C6F8 (P21/c): calculated and measured properties

Volume. Calculations give 12.34 Å³/atom with r2SCAN+D4. In the lab it is 12.88 Å³/atom (100 K, diffraction).